{"formula": "ScAgO2", "sg": "P63/mmc", "xc": "HSE06 hybrid DFT", "calculated E_g [eV]": 3.69, "expt.": "ScAgO2 (R-3m): optical gap = 3.8 eV (powder, diffuse reflectance)"}
{"formula": "Ti2AlC MAX phase", "xc": "DFT (PBEsol)", "room-temperature resistivity [μΩ cm]": 11.2, "expt.": "resistivity = 39 μΩ cm (300 K)"}